Simulation summary

With r²SCAN, we obtain for HfMg2B6 (P6/mmm) an atomic volume of 9.7 Å3/atom. With r²SCAN+rVV10, we obtain for BiAgTe2 (R-3m) an atomic volume of 29.0 Å3/atom. As measured, BiAgTe2 (P-3m1) has a volume of 29.89 Å³/atom (diffraction).